Task: estimate the DFT-r2SCAN result for Sr₂MgGe₂O₇ melilite.
Answer: V/N 14.8 Å3/atom

Task: estimate the DFT-r2SCAN result for In1 K3 Sb2 (Ibam, no. 72).
Answer: V/N 40.1 Å3/atom

Q: What does DFT-HSE06 give for hexagonal CrSi₂?
A: The calculated energy band gap is 1.38 eV.
Experimentally, it has a band gap of 0.4 eV (hexagonal C40, quoted from earlier experiments).

Task: estimate the DFT-r2SCAN result for Ni2 Sc2 Zn1 (P4/m, no. 83).
Answer: bulk elastic modulus 108 GPa

Task: estimate the DFT-r2SCAN result for Hf2 N1 Zn1 (P6₃/mmc, no. 194).
Answer: V/N 15.5 Å3/atom

Task: estimate the DFT-r2SCAN result for Co20Al3B6 (Fm-3m).
Answer: maximum local moment m_max 1.51 μ_B, saturation magnetization 0.96 T and magnetic energy difference ΔE = E_other − EFM (lowest-energy other order) 56 meV per magnetic atom
In experiments on Co20Al3B6 (Fm-3m), the ordered moment is 0.6 μB (for Co, thermomagnetic measurement) and the saturation moment per atom is 0.41 μB (Cr23C6 type).

Q: What does DFT-HSE06 give for Al2 Cu2 Se1 Te3 (C2, no. 5)?
A: The calculated min. direct gap is 2.04 eV.

Q: What does DFT-HSE06 give for Ag1 Cr2 O8 Y1 (I4̄m2, no. 119)?
A: The calculated energy band gap is 2.36 eV.